Simulation summary

Formula & Symmetry & System & Functional & Result & experiment \\
\hline
Fe$_2$Hf & Fd$\bar{3}$m & up-up-down-down antiferromagnetic order & PBEsol & magnetic moment 0.00 μB per atom & Fe2Hf (Fd-3m): saturation moment per atom = 1.12 μB (4.2 K, saturation magnetization) \\
Al$_3$MoRh$_2$ & P4/mmm & - & PET-OMat-S (machine-learned potential) & C44 109.6 GPa; Poisson's ratio ν$_H$ in the Hill approximation 0.316; longitudinal wave speed c$_L$ in a polycrystal 6.105 km s⁻¹; polycrystalline shear wave velocity 3.163 km s⁻¹; θ$_D$ from the mean sound velocity 436.2 K & - \\